{"compound": "cubic YPdSn", "space_group": "F-43m, cubic", "method": "DFT-LDA", "electronic density of states near the Fermi level (within about 0.2 eV) [states/eV per atom]": 1.204, "average Fermi velocity [10⁵ m/s]": 2.629, "Voigt–Reuss–Hill shear modulus [GPa]": 30.16, "Young's modulus (Voigt–Reuss–Hill average) [GPa]": 82.20, "second-order elastic constant C11 [GPa]": 157.4, "second-order elastic constant C12 [GPa]": 71.27}
{"compound": "orthorhombic Fe2Co3Ni3", "space_group": "Pmmm, orthorhombic", "system": "+1.2% uniaxial strain parallel to [100]", "method": "DFT (PBE)", "mean atomic volume [A^3/atom]": 11.1}
{"compound": "monoclinic SiGeP2O", "space_group": "P21, monoclinic", "system": "+1.5% (010) biaxial strain, out-of-plane dimension fixed", "method": "BLYP", "theoretical direct band gap [eV]": 1.643}
{"compound": "monoclinic Zr3S2Se2Te2", "space_group": "C2/m, monoclinic", "method": "DFT (PBEsol)", "remark": "doubtful", "electronic density of states near the Fermi level (within about 0.2 eV) [states/eV per atom]": 0.153}
{"compound": "orthorhombic Zn5SSe2Te2", "space_group": "Imm2, orthorhombic", "system": "-2.4% uniaxial strain parallel to [100]", "method": "Stillinger-Weber (force field)", "strain-induced change in total energy [meV per atom]": 4.801, "longitudinal stress in uniaxial tension (+) or compression (−) [GPa]": -2.609}
{"compound": "hexagonal Ti5Ga4", "space_group": "P63/mcm, hexagonal", "expt.": "volume 16.21 Å³/atom (diffraction)", "method": "PET-MAD-S 1.6 (machine-learned potential)", "mean atomic volume [A^3/atom]": 15.9}
{"compound": "monoclinic lithium iron(III) pyrophosphate", "space_group": "P21, monoclinic", "method": "mBJ", "remark": "not the ground state", "magnetic moment [μ_B/atom]": 0.45}
{"compound": "NaAuCl2", "space_group": "P4/mmm", "method": "DFT (PBE)", "electronic density of states near the Fermi level (within about 0.2 eV) [states/eV per atom]": 0.131}
{"compound": "trigonal RbLiCu2Te2", "space_group": "P-3m1, trigonal", "method": "WC", "theoretical energy gap [eV]": 0.89}
{"compound": "orthorhombic SnGe2SiO8", "space_group": "Pmmm, orthorhombic", "method": "PBE0@PBE", "theoretical energy gap [eV]": 3.72}
{"compound": "Ti2Nb2CoRu3", "space_group": "Fmmm", "system": "-2.25% biaxial strain in the (100) plane, other dimensions held", "method": "DFT (PBEsol)", "remark": "doubtful", "magnetic moment [μ_B/atom]": 0.00}
{"compound": "trigonal GeSiN2", "space_group": "P3m1, trigonal", "method": "optB88-vdW", "directionally averaged hole effective mass (harmonic mean) [m0]": 0.536}
{"compound": "YAlO3", "space_group": "R-3c", "system": "+0.5% biaxial strain in the (0001) plane", "method": "HSE06@PBE", "theoretical energy gap [eV]": 7.02}
{"compound": "monoclinic InAsAlN3", "space_group": "P21, monoclinic", "method": "DFT (PBEsol)", "average nearest-neighbor distance at the 4-coordinate As site [Å]": 2.121}
{"compound": "hexagonal yttrium nitride", "space_group": "P-6m2, hexagonal", "expt.": "YN (Fm-3m): volume 14.50 Å³/atom (diffraction)", "method": "DFT (PBEsol)", "mean atomic volume [A^3/atom]": 14.4}
{"compound": "MoSTe", "system": "sheet", "method": "RPBE", "remark": "doubtful", "EA [eV]": 3.34}
{"compound": "GeSb2S4", "space_group": "R3m", "system": "+4.5% uniaxial strain along [11-20], other dimensions held", "method": "rev-vdW-DF2", "strain-induced change in total energy [meV per atom]": 12.09, "longitudinal stress in uniaxial tension (+) or compression (−) [GPa]": 3.692}
{"compound": "rhombohedral Mg2LaTaO6", "space_group": "R-3, rhombohedral", "method": "MACE-MPA-0+D3(BJ) (machine-learned potential)", "K0 [GPa]": 151}
{"compound": "trigonal Mn2AsBr", "space_group": "P3m1, trigonal", "system": "pressurized to 3 GPa", "method": "r²SCAN+rVV10", "density of states at the Fermi energy [states/eV per atom]": 0.348, "average Fermi velocity [10⁵ m/s]": 2.289, "largest on-site spin moment [μ_B]": 3.874}
{"compound": "hexagonal In3CuS3Te2", "space_group": "P-62m, hexagonal", "method": "DFT (PBEsol)", "mean atomic volume [A^3/atom]": 33.6}
{"compound": "orthorhombic chromium vanadate", "space_group": "Cmcm, orthorhombic", "system": "-1% uniaxial strain parallel to [001]", "expt.": "unstrained CrVO4 (Cmcm): ordered moment 2.1 μB (powder, for Cr, 4.2 K, low-resolution neutron diffraction)", "method": "PBE+U", "largest on-site spin moment [μ_B]": 2.818}
{"compound": "trigonal Ge5Si", "space_group": "P-3m1, trigonal", "system": "-3% (0001) biaxial strain", "method": "Tersoff (force field)", "mean atomic volume [A^3/atom]": 21.1}
{"compound": "orthorhombic VNbO4", "space_group": "Cmmm, orthorhombic", "method": "vdW-DF-cx", "magnetic moment [μ_B/atom]": 0.30}
{"compound": "tetragonal NbNi9Zn2", "space_group": "P4/mmm, tetragonal", "method": "PET-OMat-S (machine-learned potential)", "E_f [eV per atom]": -0.20}
{"compound": "lambda-tantalum pentoxide", "system": "pressurized to 10 GPa", "expt.": "Ta2O5 (Amm2) at ambient pressure: band gap 4.0 eV (powder, diffuse reflectance)", "method": "PW91", "theoretical direct band gap [eV]": 2.092}
{"compound": "tetragonal SiGe", "space_group": "I-4m2, tetragonal", "system": "-1.6% (001) biaxial strain", "method": "GFN1-xTB (tight binding)", "mean atomic volume [A^3/atom]": 22.7}
{"compound": "orthorhombic bismuth oxide", "space_group": "Fdd2, orthorhombic", "expt.": "Bi2O3 (P-421c): volume 16.91 Å³/atom (diffraction)", "method": "MACE-MPA-0 (machine-learned potential)", "mean atomic volume [A^3/atom]": 17.7}
{"compound": "Si2GeO6", "space_group": "C222", "system": "-1% uniaxial strain along [100]", "method": "DFT (PBEsol)", "theoretical energy gap [eV]": 4.57}
{"compound": "orthorhombic Sc2GaN3", "space_group": "Immm, orthorhombic", "method": "DFT (PBE)", "E_f [eV per atom]": -1.22}
{"compound": "tetragonal ZrCu", "space_group": "P4/nmm, tetragonal", "expt.": "ZrCu (amorphous, metallic glass): density 7.33 g/cm³", "method": "r2SCAN meta-GGA", "crystallographic density Dx [g/cc]": 7.417, "⟨dNN⟩ [Å]": 2.702, "a-axis lattice constant [Å]": 3.293, "unit-cell parameter c [Å]": 6.389, "average nearest-neighbor distance at the 14-coordinate Zr site [Å]": 3.085}
{"compound": "tetragonal Mg3ZnO4", "space_group": "P4/mmm, tetragonal", "system": "-1.5% uniaxial strain parallel to [001]", "method": "rigid-ion Morse (force field)", "mean atomic volume [A^3/atom]": 9.3}
{"compound": "orthorhombic Co3NiSi8", "space_group": "Cmmm, orthorhombic", "system": "-1% uniaxial strain parallel to [010]", "method": "DFT (PBEsol)", "a-axis lattice constant [Å]": 7.547, "cell length b [Å]": 10.55, "unit-cell parameter c [Å]": 3.778, "crystallographic density Dx [g/cc]": 5.083, "⟨dNN⟩ [Å]": 2.292, "d_min(Co–first shell) [Å]": 2.287}